First-principles data

We ran r2SCAN on the (11-20) facet of SnCu2Li (P63/mmc) and found that its surface energy σ is 0.93 J m⁻².
When Rh15NbCo8S32 (Cm) is calculated with HSE06, the calculated E_gap is 0.50 eV.
We ran HSE06 on CuHo2KSe4 (Cmcm) (remark: 4f levels left out) and found that its calculated E_gap is 1.72 eV.
When Zr3Pb2S8 (C2/m) is calculated with r2SCAN, the calculated smallest direct band-gap energy Eg,dir is 1.65 eV.
When stannite copper zinc silicon sulfide is calculated with HSE06, the calculated smallest direct band-gap energy Eg,dir is 2.56 eV. In experiments on Cu2ZnSiS4 (wurtz-stannite, Pmn21), the smallest direct gap is 3.48 eV (single crystal, E parallel to c, extrapolated to 0 K, piezoreflectance).
We ran r2SCAN on ordered Rb0.75Na0.25Pb (Cmcm) and found that its elastic shear modulus is 6 GPa and its Young's modulus is 16 GPa.
When Ba3O (Cmme) is calculated with r2SCAN (remark: the magnetic order is undecided), the net magnetization is 0.12 μ_B/atom.
When Rb2Se3 (Cmc21) is calculated with r2SCAN+rVV10, the atomic volume is 33.0 Å³ per atom. In experiments on Rb2Se3 (Cmc21), the volume is 34.02 Å³/atom (diffraction).
When Ba3La8AuF32 (Cm) is calculated with PBEsol, the ρ is 5.67 g cm⁻³ and the energy relative to competing phases is 76 meV per atom.
We ran HSE06 on CaTe2O5 (P21/c) and found that its calculated smallest direct band-gap energy Eg,dir is 4.71 eV.
When Ag3PTe4 (Pmn21) is calculated with r2SCAN+rVV10, the ρ is 6.05 g cm⁻³, the energy relative to competing phases is 83 meV per atom and the cohesive energy is 2.85 eV per atom.
We ran BEEF-vdW, on RPBE's structures on the (114) facet of Zn4CuPt3 (I4/mmm) (slab: large) and found that its H adsorption energy (BEEF-vdW) is -0.19 eV, its S adsorption energy (BEEF-vdW) is -1.18 eV and its E_ads(H) − E_ads(S) (BEEF-vdW) is 0.99 eV.
When In2GeSe4 (I222) is calculated with r2SCAN+rVV10, the formation enthalpy is -0.44 eV per atom.
When the (213) facet of HgPd3 (I4/mmm) is calculated with r2SCAN, the electron work function is 4.79 eV.
When the (110) surface of Ta2Sn (I4/mmm) is calculated with r2SCAN, the surface energy σ is 1.70 J m⁻².
When Mn3Ba4O10 (Cmce) is calculated with r2SCAN+U, the atomic volume is 14.1 Å³ per atom.
We ran r2SCAN+rVV10 on CdCu2SiTe2Se2 (C2) and found that its ρ is 5.72 g cm⁻³, its energy relative to competing phases is 24 meV per atom and its cohesive energy is 3.42 eV per atom.
We ran r2SCAN on Ni3Ca4C5 (C2/m) and found that its ρ is 3.54 g cm⁻³, its energy relative to competing phases is -23 meV per atom, its cohesive energy is 5.29 eV per atom and its total DOS at the Fermi energy is 0.20 per eV per atom.
We ran r2SCAN+rVV10 on BiHgAs (P3m1) and found that its elongation of the Wulff shape is 1, its flatness of the Wulff construction is 1.146, its percentage area of the main crystallographic form in the equilibrium habit is 27 %, its Wulff-shape surface energy Σγ_hkl A_hkl/ΣA_hkl is 0.46 J m⁻², its formation energy of a 5 nm nanoparticle is 0.152 eV per atom and its equilibrium crystal shape (ECS) sphericity Ψ is 0.96.
When PdSi (palladium monosilicide) (P4/nmm) is calculated with r2SCAN, the formation enthalpy is -0.45 eV per atom. As measured, PdSi (Pnma) has a formation enthalpy of -54 kJ/mol, or -0.28 eV/atom.
When CdMg2S3 (Cmc21) is calculated with r2SCAN+rVV10, the ρ is 3.05 g cm⁻³, the energy relative to competing phases is 33 meV per atom and the cohesive energy is 3.73 eV per atom.
When ZrCuRbSe3 (Cmcm) is calculated with HSE06, the calculated smallest direct band-gap energy Eg,dir is 1.00 eV and the calculated Eg^SOC is 0.95 eV. As measured, it has a band gap of 0.95 eV (diffuse reflectance).
When ZrNa2TeO6 (R-3) is calculated with r2SCAN, the elastic shear modulus is 75 GPa and the Young's modulus is 192 GPa.
When the (100) surface of Ba3Y2O6 (I4/mmm) is calculated with r2SCAN, the surface energy σ is 0.76 J m⁻².
When AgGaTeSe (I212121) is calculated with HSE06, the calculated smallest direct band-gap energy Eg,dir is 1.32 eV and the calculated Eg^SOC is 1.13 eV.
When SnLa3O6 (R-3) is calculated with r2SCAN+rVV10, the net magnetization is 0.00 μ_B/atom.
When Hf2TcSi2 (P4/mbm) is calculated with r2SCAN, the atomic volume is 16.3 Å³ per atom.
We ran r2SCAN on Rh3Li2B2 (Pbam) and found that its net magnetization is 0.00 μ_B/atom.
We ran r2SCAN on the (11-2) surface of La2Zn2O5 (Cc) and found that its surface energy σ is 0.96 J m⁻².
When the (411) surface of YAg8 (I4/mmm) is calculated with r2SCAN, the electron work function is 3.94 eV.
When TaNb4Ga3 (I4/mcm) is calculated with r2SCAN, the formation enthalpy is -0.40 eV per atom.
We ran r2SCAN on W3B (Cmcm) and found that its elastic shear modulus is 138 GPa and its Young's modulus is 364 GPa.